ilmenite-type MnTiO$_{3}$ by LAK → mean atomic volume 11 Å3/atom; vs observed: volume = 10.89 Å³/atom (diffraction)
GaCrO$_{3}$ (space group R3c, No. 161) by DFT-HSE06 → calculated energy gap 4.2 eV
V$_{2}$Se$_{5}$ (space group I4/mmm, No. 139), at p = 1.5 GPa by LAK → calculated energy gap 0.0 eV
PbSnO$_{2}$ (space group Pma2, No. 28) by rev-vdW-DF2 → lattice parameter along the a axis 4.614 Å, b lattice parameter 5.563 Å, c-axis length 5.853 Å, density 7.912 g/cm³, mean nearest-neighbour distance 2.169 Å, shortest Sn–neighbor distance in the first coordination shell 2.113 Å
tetragonal PbTiO$_{3}$ by DFT-PBEsol → density 7.954 g/cm³, mean nearest-neighbour distance 1.992 Å, lattice parameter along the a axis 3.864 Å, c-axis length 4.237 Å, average distance from the Pb site to its 8 nearest neighbors 2.639 Å; vs observed: density = 7.9 g/cm³ (single crystal), a = 3.902, c = 4.147 Å (tetragonal)
Ga3SeS2 (space group C2/m), -0.8% biaxial strain in the (010) plane by PBE+D3(BJ) → mean atomic volume 22 Å3/atom
LiVSe2 (space group R-3m), at 2 GPa by DFT-PBEsol → mean atomic volume 17 Å3/atom
Mn$_{4}$SeTe$_{3}$ (space group P4mm, No. 99), (001)-plane biaxial strain: +0.5% by rev-vdW-DF2 → mean atomic volume 25 Å3/atom
HfSnS2Se2, sheet, on the lattice of TiSnS2Se2 by DFT (LDA) → near-Fermi-level density of states (DOS, window half-width ≈ 0.2 eV) 0.177 states/eV per atom
PHF$_{2}$ (space group P2$_{1}$2$_{1}$2$_{1}$, No. 19), (001)-plane biaxial strain: -1% by PET-MAD-S 1.6+D3(BJ) (machine-learned potential) → energy relative to the unstrained structure 0.209 meV per atom, mean in-plane stress (negative in compression) -0.259 GPa
In$_{8}$As$_{5}$Sb$_{3}$ (space group Cm, No. 8) by DFT-PBE → average distance from the In site to its 4 nearest neighbors 2.747 Å
CdZnAl$_{4}$O$_{8}$ (space group F$\bar{4}$3m, No. 216) by PBE+D3(BJ) (remark: doubtful) → hole effective mass (harmonic mean over directions) 0.885 m₀
TaSnS$_{2}$Te$_{2}$ (space group Imm2, No. 44) by SevenNet-l3i5 (machine-learned potential) (remark: doubtful: it relaxed to a cell whose proportions differ from the given one's by over 8%) → bulk modulus 8 GPa
BaO (space group P4/nmm) by r²SCAN+rVV10 → calculated energy gap 3.9 eV; vs observed: BaO (Fm-3m): band gap = 4.2 eV (single crystal)
Ni by DFT-PBE → mean atomic volume 11 Å3/atom; vs observed: volume = 10.94 Å³/atom (diffraction)
SrSi$_{2}$ (space group P$\bar{3}$m1, No. 164) by PET-OMAD-S (machine-learned potential) → mean atomic volume 23 Å3/atom; vs observed: SrSi2 (P4132): volume = 23.26 Å³/atom (diffraction)